DFT results

Q: What does evGW0@r2SCAN give for HfAg₂I₆ [No. 148] (lattice parameters set to Na₂HfI₆ values)?
A: The calculated minimum direct energy gap is 3.162 eV.

Task: estimate the DFT (PBEsol) result for Al₂RuTi [No. 216] (external pressure of 8 GPa) (remark: without LO-TO splitting).
Answer: highest phonon wavenumber at q = 0 (without LO–TO splitting) 405 cm-1

Q: What does Stillinger-Weber (force field) give for wurtzite CdS [P63mc] (+3% biaxial strain in the (0001) plane)?
A: The cell volume per atom is 26.0 A^3/atom.
When unstrained CdS (P63mc) is measured, the volume is 25.12 Å³/atom (diffraction).

Q: What does DFT (r2SCAN) give for AlIn₅As₂Sb₄ [No. 156]?
A: The formation enthalpy is -0.27 eV atom⁻¹.

Q: What does hybrid DFT (HSE06) give for InZrSi₂ [No. 123]?
A: The formation enthalpy is -0.08 eV atom⁻¹.

Q: What does MS-B86bl give for MoCu2 [P4/mmm] (remark: doubtful: it includes the strain energy of another functional's geometry)?
A: The formation enthalpy is 0.84 eV atom⁻¹.

Q: What does DFT (PBEsol) give for Ba2Ca2GaSn [P-1]?
A: The K_0 is 22 GPa.

Task: estimate the r2SCAN+rVV10 result for NbSnSSe3 [P3m1].
Answer: cell volume per atom 23.1 A^3/atom

Task: estimate the DFT (PBEsol) result for ZnLaCaSbO₆ [No. 8] (remark: without LO-TO splitting).
Answer: highest phonon wavenumber at q = 0 (without LO–TO splitting) 681 cm-1

Q: What does DFT (r2SCAN) give for Al₂InNAs₂ [No. 119] ((001) plane strained biaxially by +3%)?
A: The unit cell dimension a is 3.938 Å, the c-axis lattice parameter is 15.11 Å, the D_calc is 4.715 g cm⁻³, the nearest-neighbor distance averaged over all atoms is 2.283 Å, the minimum first-shell distance around In is 2.576 Å and the longest In–X distance (X = first-shell neighbor) is 2.576 Å.

Task: estimate the BLYP result for Hf₂NaN₃ [No. 164] ((0001) plane strained biaxially by -0.5%) (remark: without LO-TO splitting).
Answer: highest phonon wavenumber at q = 0 (without LO–TO splitting) 623 cm-1

Q: What does PET-OMat-S (machine-learned potential) give for Sn₂CuCo [No. 164]?
A: The lowest ω_opt(Γ) (< 0 if imaginary) is 127.7 cm-1.